Computed values

compound	symmetry	system	method	remark	result	observed
Nb1 O6 Rb2 Ta1	No. 25	P = 5 GPa	r2SCAN meta-GGA	-	lattice constant a 3.992 Å; length of lattice vector b 5.702 Å; unit-cell parameter c 5.713 Å; crystal density 6.904 g/cm^3; mean nearest-neighbour distance 2.103 Å; shortest center-to-vertex distance in the Nb coordination polyhedron 1.904 Å	-
Li1 Mg2	No. 194	uniaxially strained by +1% along [0001]	DFT (PBE)	-	lattice constant a 3.148 Å; unit-cell parameter c 15.28 Å; crystal density 1.407 g/cm^3; mean nearest-neighbour distance 3.086 Å; shortest center-to-vertex distance in the Li coordination polyhedron 3.086 Å; maximum distance from Li to its first-shell neighbors 3.148 Å	-
Hf2 Mo1 Ti1	No. 225	-	revPBE	-	D(E) averaged from about 0.2 eV below to about 0.2 eV above EF 2.039 states/eV per atom; average electron speed at the Fermi level 3.149 10⁵ m/s; max. atomic spin moment ms 0.000 Bohr magnetons; DOS spin polarization near EF 27.46 %	-
Ag1 B2 Li1	No. 187	P = 6 GPa	PBE+D3(BJ)	-	D(E) averaged from about 0.2 eV below to about 0.2 eV above EF 0.145 states/eV per atom	-
GeSnO2	-	sheet	HSE06@PBE	-	conduction band minimum below the vacuum level 2.32 eV	-
SrCaTi2O6	P4mm	-	DFT (PBEsol)	doubtful	mh* (harmonic average over directions) 1.347 m_e	-
Ge2 Ti1 Zr1	No. 187	-	r2SCAN meta-GGA	-	D(E) averaged from about 0.2 eV below to about 0.2 eV above EF 0.217 states/eV per atom; average electron speed at the Fermi level 3.882 10⁵ m/s	-
Al2 Ga1 N3	No. 156	+2% isotropic strain within the (11-20) plane	DFT (PBEsol)	without LO-TO splitting	top zone-centre optical mode 740 cm⁻¹	-
Nb1 S1 Se1	-	free-standing 2D crystal	r2SCAN meta-GGA	doubtful	vacuum work function 5.75 eV	-
Co4 Nb1 Ta1	No. 164	-1% isotropic strain within the (0001) plane	DFT (PBE)	-	D(E) averaged from about 0.4 eV below to about 0.4 eV above EF 1.479 states/eV per atom; DOS spin polarization near EF -6.86 %; max. atomic spin moment ms 0.530 Bohr magnetons; elastic strain energy 3.738 meV per atom; mean in-plane stress σ∥ (positive = tensile) -4.059 GPa	-
Al2 As4 B1 Ga1	No. 8	uniaxially strained by +2.4% along [100]	GFN1-xTB (tight binding)	-	elastic strain energy 3.339 meV per atom; uniaxial stress σ (positive in tension) 2.251 GPa	-
Hf1 N3 Ti1 Zr1	No. 164	P-3m1 atomic arrangement with 33% mixed pairs	r2SCAN meta-GGA	-	D(E) averaged from about 0.4 eV below to about 0.4 eV above EF 0.325 states/eV per atom	-
K2 O6 Ta1 V1	No. 225	in the K2TaNbO6 lattice	HSE06 hybrid DFT	-	computed lowest direct band-gap energy E_dir 1.615 eV	-
B1 NaH	-	-	WC	without LO-TO splitting	top zone-centre optical mode 521 cm⁻¹	highest zone-centre phonon 500.3 cm⁻¹ (powder, zone-centre TO phonon)
AgZn3B	P6/mmm	at 6 GPa	DFT (PBEsol)	doubtful	D(E) averaged from about 0.2 eV below to about 0.2 eV above EF 0.196 states/eV per atom	-
Al2Ga6Te3Se3S2	Pm	at 4.5 GPa	r²SCAN+D3(BJ)	-	mh* (harmonic average over directions) 0.296 m_e	-
Mg3 S5 Se1 Sn3	No. 156	-	PET-OMAD-S (machine-learned potential)	-	C44 46.39 GPa	-
Co1 Mn1 Sc1 Zr1	No. 99	-	PET-OMat-S (machine-learned potential)	-	C44 46.02 GPa; VRH Poisson's ratio 0.289; longitudinal acoustic velocity (polycrystalline average) 5.016 km/s; transverse acoustic velocity vT in polycrystalline form 2.731 km/s; θD from the mean sound velocity 359.8 K	-
Hf1 O8 Si2 Zr1	No. 71	-	HSE03	-	computed VBM–CBM gap 2.99 eV	-
CuGaHfTiO6	R3	-	DFT (PBE)	doubtful	average electron effective mass 2.70 m_e	-
Cl1 Li1 N1 Nb1	No. 187	P = 6 GPa	DFT (PBEsol)	-	volume 12.1 Å^3/atom	-
Br6 Cd1 Sn1	-	free-standing 2D crystal, in the ZnSnBr6 lattice	DFT (PBE)	doubtful	average electron effective mass 1.30 m_e	-
monoclinic ZrO2	No. 14	-	DFT (PBEsol)	-	lowest zone-center optical phonon frequency (negative if imaginary) 106.2 cm⁻¹; average ε∞ 5.309; mean long-wavelength refractive index 2.304	refractive index 2.17 (baddeleyite, at 589 nm); ZrO2 (phase not stated): electronic permittivity 4.8 (from refractive index squared)
TiNbO4	Pca21	-3.6% biaxial strain in the (100) plane	DFT (PBE)	-	volume 11.4 Å^3/atom	-